| crystal | space group | system | theory | remark | result | experimental value |
|---|---|---|---|---|---|---|
| Sn3GeS8 | #1 | - | rev-vdW-DF2 | - | formation energy -0.32 eV per atom | - |
| Y2Ge2O7 | #12 | - | r2SCAN | - | lattice constant a 7.004 Å; lattice constant b 9.138 Å; lattice constant c 4.956 Å; density 4.659 g/cm³; mean distance to the nearest neighbour 1.838 Å; β of the conventional cell 102.1 ° | - |
| Ag2MgSnCl6 | #146 | - | PET-MAD-S 1.6 (machine-learned potential) | - | lowest optical phonon at the zone centre (negative if imaginary) 34.51 cm⁻¹ | - |
| MgZn3S2Se2 | P3m1 | - | PBEsol | - | lowest optical phonon at the zone centre (negative if imaginary) 42.28 cm⁻¹; lattice thermal conductivity across the c axis at 300 K 13.11 W/(m K) | - |
| Ba4La2AlInO2 | I4/mmm | - | PBEsol | - | lowest optical phonon at the zone centre (negative if imaginary) -45.17 cm⁻¹ | - |
| ZrPd2 | #70 | - | PET-OMat-S (machine-learned potential) | - | bulk modulus 150 GPa | - |
| SnGe7C4 | P3m1 | - | AM05 | - | density of states within about 0.4 eV of the Fermi level 0.144 states/eV per atom | - |
| MgCd3Te4 | P3m1 | - | r2SCAN | - | lowest optical phonon at the zone centre (negative if imaginary) 24.39 cm⁻¹; mean electronic relative permittivity 6.624; long-wavelength refractive index (mean over directions) 2.574 | - |
| inverse perovskite Ca3SnO | - | - | rev-vdW-DF2 | without LO-TO splitting | highest zone-center phonon frequency 329 cm⁻¹ | - |
| PtO2 | #186 | (0001) in-plane biaxial strain of +2% | r²SCAN+D3(BJ) | - | lattice constant a 3.191 Å; lattice constant c 8.112 Å; density 10.54 g/cm³; mean distance to the nearest neighbour 2.049 Å; shortest distance from Pt to its first shell of neighbours 2.049 Å; longest distance from Pt to its first shell of neighbours 2.050 Å | unstrained PtO2 (P-3m1): density = 10.2 g/cm³; unstrained PtO2 (P63mc): a = 3.1, c = 8.32 Å (powder) |
| orthorhombic PtGe | - | (100) in-plane biaxial strain of +0.75% | r²SCAN+SOC | - | volume 16.5 Å³ per atom | unstrained PtGe (Pnma): volume = 16.08 Å³/atom (diffraction) |
| K3Sc3Se2STe3 | #8 | +1.6% uniaxial deformation along [100] | PBEsol | - | volume 27.8 Å³ per atom | - |
| B4P2AsSb | R3m | - | PBEsol | - | volume 13.6 Å³ per atom | - |
| KInO2 | P63/mmc | -1% biaxial strain in the (11-20) plane | PBEsol | without LO-TO splitting | highest zone-center phonon frequency 500 cm⁻¹ | - |
| Ag2LiRhH6 | #225 | - | LDA | - | mean electronic relative permittivity 7.891; long-wavelength refractive index (mean over directions) 2.809; birefringence (extraordinary less ordinary index) 0.000 | - |
| MgBe2Zn2Se5 | #160 | - | r2SCAN | doubtful | lattice thermal conductivity along the c axis at 300 K 7.114 W/(m K) | - |
| Hg2GeTe4 | #121 | - | PBEsol | - | elastic Debye temperature 134.4 K | - |
| Zr2NbC3 | I4/mmm | - | r2SCAN | - | volume 12.4 Å³ per atom | - |
| A15 V3Sb | - | - | r²SCAN+SOC | - | volume 14.7 Å³ per atom | volume = 14.71 Å³/atom (diffraction) |
| SrGdO4 | #8 | at the lattice parameters of SrLaO4 | PBEsol+SOC | - | largest spin moment on one atom 6.714 μB; largest orbital moment on one atom, in size 0.010 μB | - |
| Mg3V2O8 | #64 | - | r2SCAN | - | static dielectric constant 9.0 | static permittivity = 9.1 (orthorhombic, ceramic, microwave frequency, sintered at 1050 C) |
| Ba2Rh2Zn | R-3m | -2.4% biaxial strain in the (0001) plane | PET-OMat-S (machine-learned potential) | - | volume 32.8 Å³ per atom | - |
| K3ScNb2O8 | P-3m1 | on the lattice of K3LuNb2O8 | PBEsol | without LO-TO splitting | highest zone-center phonon frequency 877 cm⁻¹ | - |
| RbIn4I5 | #87 | - | PET-OMAD-S (machine-learned potential) | - | volume 40.9 Å³ per atom | - |